Calculated properties

r2SCAN meta-GGA predicts that the (100) surface of PaSb2 (P4/nmm) (6.4 Å film) has a work function of 3.95 eV. r2SCAN meta-GGA predicts that cubic intermetallic WIr2 (#227) has a computed band gap of 0.00 eV. DFT (PBEsol) gives a gold-for-cadmium substitution (Au(Cd)) in rhombohedral ordered Cd0.5Hg0.5S0.5Se0.5 (#160) (1 in 7) (remark: doubtful) a net spin moment of the cell of 0.499 μB and a largest spin moment on one atom of 0.100 μB. r2SCAN meta-GGA gives a neutral missing sulfur atom (v(S)) (site 2 of 3) in a sheet of ordered WSe0.25S1.75 (36-atom cell) (remark: doubtful) an ionization energy of 5.84 eV. DFT (PBE) predicts that a tin-for-silicon substitution (Sn(Si)) in orthorhombic sodium aluminum silicide (NaAlSi) (#67) (under -1% of biaxial strain in the (110) plane, 1 in 8) has a density of states within about 0.4 eV of the Fermi level of 0.159 states/eV per atom. rev-vdW-DF2 gives the (010) surface of ZrTa2C3 (Pmmn) (6.8 Å film) (remark: doubtful: it includes the strain energy of another functional's geometry) a surface energy of 1.90 J/m². r2SCAN+D3(BJ) gives orthorhombic tungsten molybdenum rhenium selenide (WMo2ReSe8) (#44) a density of states within about 0.4 eV of the Fermi level of 0.211 states/eV per atom. DFT (PBEsol) gives the hexagonal tungsten silicide(0001) surface (#181) (11.1 Å film) a computed band gap of 0.00 eV. Measurements on WSi2 (hexagonal, P6222) find a band gap of 0.4 eV (film, thermal gap from intrinsic region above 800 K, metastable phase, sheet resistivity vs temperature). DFT (PBEsol) predicts that pyrite-type CdSe2 (Pa-3) has a lattice constant a of 6.612 Å. When CdSe2 (Pa-3) is measured, a = 6.615 Å. DFT (PBEsol) gives the (010) surface of Hg2ZnTe3 (Imm2) (20.6 Å film) an electron affinity of 4.60 eV. DFT (PBE) predicts that hexagonal intermetallic Y2In (#194) has a density of states within about 0.2 eV of the Fermi level of 1.335 states/eV per atom. PBE+D3(BJ) gives the rhombohedral Al2NP(11-20) surface (#160) (8.6 Å film) an electron affinity of 4.29 eV. DFT (PBE) predicts that the rock-salt calcia(110) surface (#225) (13.7 Å film) has an ionization energy of 3.66 eV. PBE+D3(BJ) gives an antimony-for-sulfur substitution (Sb(S)) (next to 3 Ta) in trigonal WTaS2Se2 (#156) (1 in 8) a lattice constant a of 3.268 Å, a lattice constant c of 12.73 Å, a mean distance from the doped site to its 3 nearest neighbours of 2.854 Å and a change in volume per atom of 1.794 %. PET-MAD-S 1.6 (machine-learned potential) predicts that trigonal lead cadmium tin telluride (PbCdSnTe3) (#156) has a formation energy of -0.41 eV per atom. DFT-LDA gives the (001) surface of B20 NiSi (P213) (4.5 Å film) a density of states within about 0.2 eV of the Fermi level of 0.382 states/eV per atom.